DFT results

Calculations on ordered Mg0.5Zn0.5Te (P-4m2, tetragonal) (face: (1 1 0)) with r²SCAN+rVV10 yield an average surface energy γ_avg of the Wulff particle of 0.44 J m-2, a fractional area of the dominant set of symmetry-equivalent faces on the Wulff polyhedron of 61 %, a flatness of the Wulff polyhedron of 1.04, an elongation of the crystal's equilibrium form of 1, a Wulff shape sphericity Ψ of 0.91 and an E_f of a 5 nm nanoparticle of -0.649 eV/atom.
With HSE06, we obtain for Al1 As1 Ga2 Te3 (Cm, monoclinic) a volume per atom of 28.9 Å^3/atom.
Measurements on ScNbO4 (P2/c) find an optical gap of 4.8 eV (from a fit with excitons, not a Tauc plot, at room temperature, by diffuse reflectance, on a powder). Calculations on wolframite-type ScNbO4 (P2/c) with an optimally tuned hybrid with spin-orbit coupling yield a theoretical VBM–CBM gap of 5.56 eV.
With r²SCAN+rVV10, we obtain for Ba1 Cu2 Se3 (P2_1/m, monoclinic) a formation energy from the elements of -0.89 eV/atom.
Calculations on InTeS2 (R-3m) with r²SCAN+rVV10 yield a magnetic moment of 0.00 Bohr magnetons per atom.
Calculations on Pr1 Te2 Tl1 (R-3m, rhombohedral) with r²SCANh yield a volume per atom of 37.3 Å^3/atom.
With PBEsol, we obtain for the Ge2 Mg1 Tb2 (201) surface (P4/mbm, tetragonal) a γ_surf of 1.29 J m-2.
Calculations on the Hf3 In1 N1 (041) surface (Cmcm, orthorhombic) with r²SCAN yield a γ_surf of 1.99 J m-2.
Measurements on Ba1 O6 Sr1 W1 Zn1 (Fm-3m) find a band gap of 3.5 eV (powder, 295 K, diffuse reflectance). With HSE06, we obtain for Ba1 O6 Sr1 W1 Zn1 (F-43m, cubic) a theoretical min. direct gap of 4.58 eV.
Calculations on Mo1 N2 Y1 (Pnma, orthorhombic) with PBEsol yield a formation energy from the elements of -1.31 eV/atom.
With r²SCAN+rVV10, we obtain for Pb2 Se4 Si1 (P2_1/c, monoclinic) a G-modulus of 12 GPa and a Young's modulus of 29 GPa.
Calculations on Al7 O48 V1 W12 (P1, triclinic) with r²SCAN yield a calculated density of 5.05 g/cm³, a signed distance to the hull of all other phases (positive above) of 16 meV/atom and a crystal binding energy relative to isolated atoms of 6.42 eV/atom.
With r²SCAN, we obtain for the N6 Sc1 Ti4 (132) surface (Cmcm, orthorhombic) an electron work function of 2.65 eV.
With r²SCAN+rVV10, we obtain for C5H9ON (P2_1/c, monoclinic) a volume per atom of 7.9 Å^3/atom.
Calculations on Ag2 Mg1 Se4 Sn1 (I-42m, tetragonal) with r²SCAN+rVV10 yield a magnetic moment of 0.00 Bohr magnetons per atom.
With HSE06, we obtain for spinel MgFe2O4 a theoretical VBM–CBM gap of 2.48 eV.
Calculations on H1 Hf8 N7 (Fm-3m, cubic) with r²SCAN yield a calculated density of 13.71 g/cm³, a crystal binding energy relative to isolated atoms of 7.10 eV/atom and a density of states at the Fermi energy of 0.235 per eV per atom.
With r²SCAN+rVV10, we obtain for Al1 Cl6 Mn1 (P1, triclinic) a formation energy from the elements of -1.62 eV/atom.
Calculations on TlAsO2 (Cc) with r²SCAN+rVV10 yield a magnetic moment of 0.00 Bohr magnetons per atom.
In the lab, Cr1 O2 (P42/mnm) shows a bulk modulus of 235 GPa (powder, high-pressure X-ray diffraction). With r²SCAN, we obtain for Cr1 O2 (Pnma, orthorhombic) a B0 of 135 GPa.
With r²SCAN+rVV10, we obtain for Mg (P4132) a magnetic moment of 0.00 Bohr magnetons per atom.
With r²SCAN+DMFT at 600 K with a fixed double counting, paramagnetic, we obtain for Fe4 Mn1 Si3 (Amm2, orthorhombic) (double counting: fixed, kelvin: 600) a DMFT bandgap Eg in the PM phase of 0.0 eV.
Calculations on the (211) surface of Ti3Pd (Pm-3n) with r²SCAN yield an electron work function of 3.62 eV.
Calculations on the (10-10) surface of Sc2RuAl3 (P63/mmc) with r²SCAN yield an electron work function of 3.48 eV.
Calculations on Be1 Ge1 N2 (Pna2_1, orthorhombic) with r²SCAN yield an optical dielectric constant calculated with r2SCAN of 4.90.
Calculations on the B4 Ga3 Pt9 (11-21) surface (P-62c, hexagonal) with r²SCAN yield a γ_surf of 1.55 J m-2.
With r²SCAN+U, we obtain for Vac_Cr (q = 0) in Cr1 Ho3 O6 (R-3, rhombohedral) (remark: 4f moments left out) a total magnetic moment difference (cell with one vacancy minus perfect cell) of -6 μB.
With r²SCAN, we obtain for C4 Hf1 Ta2 U1 (R3m, rhombohedral) an elongation of the crystal's equilibrium form of 1.04, a flatness of the Wulff polyhedron of 1, a fractional area of the dominant set of symmetry-equivalent faces on the Wulff polyhedron of 100 %, an average surface energy γ_avg of the Wulff particle of 1.642 J m-2, an E_f of a 5 nm nanoparticle of -0.528 eV/atom and a Wulff shape sphericity Ψ of 0.81.
With r²SCAN, we obtain for a neutral Pd vacancy in Pd3CuGa4 (R3) a total magnetic moment difference (cell with one vacancy minus perfect cell) of 0.00 μB.
Calculations on In5 P3 Te3 (Cm, monoclinic) with the study of doping limits (r²SCAN+rVV10, against HSE06's band edges) yield a p-type doping limit relative to the valence band maximum of 0.83 eV and an EC − EF at the n-type doping limit of -0.39 eV.
With RPBE, we obtain for the B2 LaIn (110) surface a RPBE adsorption energy of H of -0.40 eV.
With HSE06, we obtain for B2 Ca2 Mg1 O6 (C2/m, monoclinic) a formation energy from the elements of -2.90 eV/atom.